Calculated properties

formula  space group  system  theory  remark  result  measured
W4Mo  C2/m  (100) surface, 12.9 Å film  LDA  doubtful: it includes the strain energy of another functional's geometry  surface formation energy 4.1 J m-2  -
rock-salt TaC  Fm-3m  (001) surface, 11.2 Å film  r2SCAN  -  N(E) within ~0.2 eV of EF 0.310 states/eV per atom  -
copper chromium disulfide  R3m  (112̄0) slab, slab thickness = 3.5 Å  PBE  -  electron work function 4.8 eV  -
calcium metastannate  I4/mcm  -  rigid-ion Morse (force field)  -  V/N 13 A^3/atom  CaSnO3 (Pm-3m): volume = 10.97 Å³/atom (diffraction)
manganous sulfide  R3̄m  Fe incorporated on the Mn sublattice, substituted fraction x = 1/14  PBEsol  -  lattice parameter a 3.542 Å; c 8.560 Å; average nearest-neighbor distance at the 6-coordinate dopant site 2.353 Å; lattice volume change on a per-atom basis -2.656 %  -
Cd3F2BrCl3  Fmm2  -  PBEsol+D3(BJ)  -  highest zone-center phonon frequency of the computed cell 527.1 cm^-1  -
W3GeSi5  Fmm2  -  PET-OMat-S (machine-learned potential)  -  min. optical phonon freq. at Γ (imag. as negative) 121.8 cm^-1  -
N4 Nb3 Ta1  P6̄m2  Hf incorporated on the Nb sublattice, substituted fraction x = 1/9  PBEsol  -  lattice parameter a 5.882 Å; c 2.861 Å; average nearest-neighbor distance at the 6-coordinate dopant site 2.242 Å; lattice volume change on a per-atom basis 0.653 %  -